{"compound": "Heusler Ni2TiGa", "space_group": "Fm-3m", "method": "PBE+D3", "lattice constant a [Å]": 5.819, "measured": "a = 5.88 Å (diffraction)"}
{"compound": "6H-Ba₃ZnSb₂O₉", "method": "revPBE", "lattice constant a [Å]": 5.976, "lattice constant c [Å]": 14.818, "measured": "a = 5.854, c = 14.45 Å (diffraction)"}
{"compound": "Sn₂P₂Se₆", "space_group": "P2₁/c", "method": "HSE06 hybrid DFT", "lattice constant a [Å]": 6.884, "lattice constant b [Å]": 7.952, "lattice constant c [Å]": 11.949, "cell angle β [degrees]": 124.36, "measured": "a = 6.808, b = 7.682, c = 11.667 Å (single crystal, 293 K, single-crystal X-ray diffraction, on the paper's own axes)"}
{"compound": "orthorhombic YFeO3", "space_group": "Pnma", "method": "rVV10", "lattice constant a [Å]": 5.685, "lattice constant b [Å]": 7.650, "lattice constant c [Å]": 5.308, "measured": "a = 5.601, b = 7.613, c = 5.285 Å (295 K, powder XRD, on the paper's own axes)"}
{"compound": "Ti₂Ag", "space_group": "I4/mmm", "method": "PBE0", "lattice constant a [Å]": 2.945, "lattice constant c [Å]": 11.820, "measured": "a = 2.95 Å (MoSi2 type (C11b))"}
{"compound": "HfRh", "space_group": "Pm-3m", "method": "MS2", "lattice constant a [Å]": 3.229, "measured": "a = 3.227 Å (CsCl type, X-ray diffraction)"}
{"compound": "BiSeI", "space_group": "Pnma", "method": "rVV10", "lattice constant a [Å]": 8.844, "lattice constant b [Å]": 4.295, "lattice constant c [Å]": 10.822, "measured": "a = 8.697, b = 4.221, c = 10.574 Å (293 K, diffraction, on the paper's own axes)"}
{"compound": "TmAu₃", "space_group": "Pmmn", "method": "PBE+D3", "lattice constant a [Å]": 4.941, "lattice constant b [Å]": 6.000, "lattice constant c [Å]": 5.085, "measured": "a = 5.068, b = 6.03, c = 4.93 Å (diffraction, on the paper's own axes)"}
{"compound": "KZn₄(BO₃)₃", "space_group": "P2/c", "method": "HSE06 hybrid DFT", "lattice constant a [Å]": 6.970, "lattice constant c [Å]": 12.710, "cell angle β [degrees]": 94.03}
{"compound": "antifluorite Li₂O", "method": "optB88-vdW", "lattice constant a [Å]": 4.600, "measured": "a = 4.61 Å (fluorite)"}
{"compound": "AlB2-type YB₂", "space_group": "P6/mmm", "method": "r2SCAN meta-GGA", "lattice constant a [Å]": 3.300, "lattice constant c [Å]": 3.862, "measured": "a = 3.29, c = 3.835 Å (diffraction)"}
{"compound": "erlichmanite (OsS₂)", "method": "BEEF-vdW", "lattice constant a [Å]": 5.684, "measured": "a = 5.62 Å (erlichmanite, approximate value)"}